Calculated properties

Crystal & Symmetry & Functional & Remark & Calculated band gap [eV] & measured \\
\hline
Mg$_{2}$VN$_{3}$ & Cmc2$_{1}$, #36 & r2SCAN & - & 2.20 & - \\
Ge$_{4}$TeS$_{3}$ & Pmn2$_{1}$, #31 & r2SCAN+rVV10 & - & 0.71 & - \\
Sr$_{3}$Ga$_{2}$O$_{6}$ & I4/mmm, #139 & PBE0 & - & 3.58 & - \\
MnBr2 & P-3m1 & r2SCAN+rVV10 & - & 3.05 & MnBr2 (P-3m1): band gap 5.1 eV (film, 2 layers, 1.7 K, scanning tunnelling spectroscopy) \\
perovskite BaSnO$_{3}$ & - & QSGW & - & 4.35 & band gap 3.1 eV (perovskite) \\
LuY$_{15}$Mo$_{16}$O$_{48}$ & Cm, #8 & r2SCAN+U & - & 3.17 & - \\
Li$_{2}$WO$_{4}$-IV & C2/c, #15 & HSE06 & - & 5.26 & Li2WO4 (R-3): optical gap 4.1 eV (direct allowed Tauc fit, UV-Vis Kubelka-Munk Tauc plot) \\
PrTeCl & P4/nmm, #129 & HSE06 & 4f levels left out & 1.01 & - \\
Sr$_{2}$SiTe$_{2}$Se$_{2}$ & P2$_{1}$/m, #11 & r2SCAN & - & 1.43 & - \\
Ba$_{16}$Ti$_{7}$GeSe$_{32}$ & Cm, #8 & HSEsol & - & 2.70 & - \\
W$_{11}$MoO$_{36}$ & Pmmm, #47 & HSE06 & - & 1.60 & - \\
K$_{2}$CeTe$_{3}$O$_{12}$ & R-3m, #166 & HSE06 & - & 3.46 & - \\